Calculated properties

Task: estimate the DFT (PBE) result for LaAu3SiAl [No. 10].
Answer: density of electronic states g(E) within roughly 0.4 eV on either side of the Fermi level 0.376 states/eV per atom

Task: estimate the WC result for LuNi2Si2 [No. 139] (-1% biaxial strain in the (001) plane).
Answer: density of electronic states g(E) within roughly 0.4 eV on either side of the Fermi level 0.619 states/eV per atom

Task: estimate the DFT (PBE) result for a NiAs-type TiAs(11-20) slab [No. 194] (slab thickness = 9.0 Å).
Answer: density of electronic states g(E) within roughly 0.4 eV on either side of the Fermi level 0.805 states/eV per atom

Task: estimate the r2SCAN meta-GGA result for a neutral molybdenum-on-tantalum antisite (next to 2 Mo and 6 Ta) in TaMo [No. 166] (32-atom host supercell).
Answer: density of electronic states g(E) within roughly 0.4 eV on either side of the Fermi level 0.714 states/eV per atom

Task: estimate the DFT-LDA result for a phosphorus-for-selenium substitution (site 3 of 3) in ordered HfSe0.75Te1.25 [No. 156] (with 16.7% phosphorus).
Answer: density of electronic states g(E) within roughly 0.4 eV on either side of the Fermi level 0.313 states/eV per atom

Q: What does r²SCAN+D3(BJ) give for a neutral germanium-on-silicon antisite (site 2 of 4) in SnSi4C3Ge2 [No. 8] (30-atom host supercell)?
A: The density of electronic states g(E) within roughly 0.4 eV on either side of the Fermi level is 0.114 states/eV per atom.

Task: estimate the r2SCAN meta-GGA result for HfNbCrN3 [No. 156].
Answer: density of electronic states g(E) within roughly 0.4 eV on either side of the Fermi level 0.197 states/eV per atom

Task: estimate the r²SCAN+D3(BJ)-ATM result for NbMoSe4 [No. 51] (remark: doubtful).
Answer: density of electronic states g(E) within roughly 0.4 eV on either side of the Fermi level 0.464 states/eV per atom

Task: estimate the r2SCAN meta-GGA result for WSiC2 [No. 160].
Answer: density of electronic states g(E) within roughly 0.4 eV on either side of the Fermi level 0.373 states/eV per atom

Q: What does PBE+D3(BJ) give for a lead-for-aluminum substitution (site 2 of 5) in CuAl7 [No. 10] (substitution level 1/28)?
A: The density of electronic states g(E) within roughly 0.4 eV on either side of the Fermi level is 0.398 states/eV per atom.

Q: What does DFT (PBE) give for shandite-type Co3Sn2S2?
A: The density of electronic states g(E) within roughly 0.4 eV on either side of the Fermi level is 0.508 states/eV per atom, the DOS spin polarization near E_F is 23.36 % and the maximum local spin moment is 0.343 μB.
As measured, it has an ordered moment of 0.3 μB (rhombohedral shandite, for Co, earlier transport measurements as cited).

Task: estimate the r²SCAN+D3(BJ) result for W3MoS4Te4 [Pm] (remark: doubtful).
Answer: density of electronic states g(E) within roughly 0.4 eV on either side of the Fermi level 0.243 states/eV per atom

Q: What does DFT (PBEsol) give for Pb substituting for Nb in NbWMo [P3m1] (1 in 9)?
A: The density of electronic states g(E) within roughly 0.4 eV on either side of the Fermi level is 0.569 states/eV per atom.

Q: What does DFT (PBE) give for a neutral tungsten vacancy (site 1 of 2) in ordered W0.75Mo0.25Si2 [No. 47] (24-atom host supercell)?
A: The density of electronic states g(E) within roughly 0.4 eV on either side of the Fermi level is 0.161 states/eV per atom.

Q: What does r²SCAN+SOC give for La substituting for Th in ThPt2 [Fd-3m] (1 in 8)?
A: The density of electronic states g(E) within roughly 0.4 eV on either side of the Fermi level is 0.657 states/eV per atom.

Q: What does DFT-LDA give for NaCl-type SnAs?
A: The density of electronic states g(E) within roughly 0.4 eV on either side of the Fermi level is 0.341 states/eV per atom.

Q: What does DFT (PBE) give for Ti2CN [No. 166]?
A: The density of electronic states g(E) within roughly 0.4 eV on either side of the Fermi level is 0.320 states/eV per atom.

Task: estimate the optB88-vdW result for TaWS3Te [P3m1].
Answer: density of electronic states g(E) within roughly 0.4 eV on either side of the Fermi level 0.396 states/eV per atom

Q: What does DFT (PBE) give for Hf substituting for Ti in TiNiSi2 [Pmn21] (12.5% Hf)?
A: The density of electronic states g(E) within roughly 0.4 eV on either side of the Fermi level is 0.400 states/eV per atom.

Task: estimate the DFT (PBEsol) result for Mg3Sc [Imm2].
Answer: density of electronic states g(E) within roughly 0.4 eV on either side of the Fermi level 0.907 states/eV per atom and ΔH_mix from the P63/mmc end members Sc and Mg 21.43 meV per atom

Q: What does DFT (PBEsol) give for Ba2SrCaNb4O12 [No. 139]?
A: The density of electronic states g(E) within roughly 0.4 eV on either side of the Fermi level is 0.241 states/eV per atom and the E_mix (ref. BaSrNb2O6 and BaCaNb2O6, both P4/mmm) is 0.443 meV per atom.

Task: estimate the DFT (PBEsol) result for WGe2 [No. 139].
Answer: density of electronic states g(E) within roughly 0.4 eV on either side of the Fermi level 0.259 states/eV per atom

Task: estimate the DFT (PBE) result for H substituting for C in CSi3 [R-3m] (1 in 8) (remark: doubtful).
Answer: density of electronic states g(E) within roughly 0.4 eV on either side of the Fermi level 0.218 states/eV per atom

Task: estimate the optB88-vdW result for a neutral carbon vacancy (site 5 of 6) in Ti2Ta2NbVC6 [No. 38] (24-atom host supercell).
Answer: density of electronic states g(E) within roughly 0.4 eV on either side of the Fermi level 0.409 states/eV per atom

Task: estimate the r2SCAN meta-GGA result for a neutral N interstitial in α-MnTe [P63/mmc] (36-atom cell).
Answer: density of electronic states g(E) within roughly 0.4 eV on either side of the Fermi level 0.145 states/eV per atom, DOS spin polarization near E_F -2.81 %, net μ_spin per cell 0.247 μB and maximum local spin moment 4.316 μB

Task: estimate the DFT (PBEsol) result for Ta4CrW3N8 [No. 156].
Answer: density of electronic states g(E) within roughly 0.4 eV on either side of the Fermi level 0.334 states/eV per atom, DOS spin polarization near E_F 28.82 %, maximum local spin moment 2.266 μB and E_mix (ref. TaWN2 and TaCrN2, both P-6m2) -41.68 meV per atom

Task: estimate the r2SCAN meta-GGA result for a tin-for-arsenic substitution (next to 6 Sc) in ThSc3As4 [No. 221] (with 25% tin).
Answer: density of electronic states g(E) within roughly 0.4 eV on either side of the Fermi level 0.255 states/eV per atom

Task: estimate the DFT (PBEsol) result for a neutral magnesium vacancy (6-fold site) in Mg3Cu2As2Te [No. 123] (32-atom host supercell).
Answer: density of electronic states g(E) within roughly 0.4 eV on either side of the Fermi level 0.375 states/eV per atom

Q: What does DFT (PBE) give for a neutral interstitial carbon atom in PdNiP [No. 157] (27-atom host supercell)?
A: The density of electronic states g(E) within roughly 0.4 eV on either side of the Fermi level is 0.528 states/eV per atom.

Task: estimate the r²SCAN+D3(BJ)-ATM result for a gallium-for-germanium substitution in A15 V3Ge (substitution level 1/8).
Answer: density of electronic states g(E) within roughly 0.4 eV on either side of the Fermi level 1.214 states/eV per atom

Task: estimate the DFT-LDA result for TiZrCN [No. 123].
Answer: density of electronic states g(E) within roughly 0.4 eV on either side of the Fermi level 0.331 states/eV per atom

Task: estimate the AM05 result for MgHf [No. 166].
Answer: density of electronic states g(E) within roughly 0.4 eV on either side of the Fermi level 0.778 states/eV per atom